First-principles data

NaCl-type CaSe ((001) biaxial strain, ε = -3%) was studied in DFT-PBE (remark: doubtful), where its mean electron mass equals 0.36 m_e.

LiAg (P4/mmm, tetragonal) (superlattice with a 1 + 1 repeat) was studied in DFT-PBEsol, where its volume equals 15 Å³/atom. In the lab, LiAg (Pm-3m) shows a volume of 15.90 Å³/atom (diffraction).

diamond-cubic Ge (Fd-3m) (at 2 GPa) was studied in GFN1-xTB (tight binding), where its volume equals 24 Å³/atom. Measurements on Ge (Fd-3m) at ambient pressure find a volume of 22.64 Å³/atom (298 K, diffraction).

RuAlN2 (P-4m2, tetragonal) was studied in MACE-MPA-0 (machine-learned potential) (remark: doubtful: it relaxed to a cell whose proportions differ from the given one's by over 8%; without LO-TO splitting), where its top optical phonon equals 439 cm-1.

Within DFT (LDA), B2 ScRu is found to have a volume of 15 Å³/atom. Experimentally, ScRu (Pm-3m) has a volume of 16.43 Å³/atom (diffraction).

WSiC2 (P3m1, trigonal) (using the WAlC2 cell parameters) was studied in DFT-r2SCAN, where its density of states within about 0.2 eV of the Fermi level equals 0.313 states/eV per atom, its mean Fermi velocity equals 3.914 10⁵ m/s, its Drude plasma energy (mean over directions) equals 3.561 eV, its Drude plasma energy (in the basal plane) equals 3.586 eV, its Drude plasma energy (along c) equals 3.512 eV and its resistivity times mean free path, ρλ (mean over directions) equals 20.11 10⁻¹⁶ Ω m².

Within DFT (LDA), CsCl-type CsI (Pm-3m, cubic) is found to have a calculated band gap of 3.8 eV. As measured, CsI (Pm-3m) has a band gap of 6.1 eV (300 K, Tl-activated scintillator).

TiTaCu2 (P-6m2, hexagonal) was studied in DFT-PBEsol (remark: without LO-TO splitting), where its top optical phonon equals 245 cm-1.

Pt2Ga3 (P-3m1, trigonal) was studied in DFT-PBEsol, where its phonon-limited resistivity at 300 K equals 16 μΩ cm.

Within DFT-PBE, MgHgS2 (P-4m2, tetragonal) ((001) biaxial strain, ε = +1%) is found to have a mean electron mass of 0.15 m_e.

Within GW (G0W0@PBE), TiSiC2 (P-4m2, tetragonal) is found to have a calculated smallest direct gap of 1.184 eV.

antifluorite Li2Te (Fm-3m) (-1.2% uniaxial strain along [111]) was studied in vdW-DF (remark: doubtful), where its mean electron mass equals 0.27 m_e.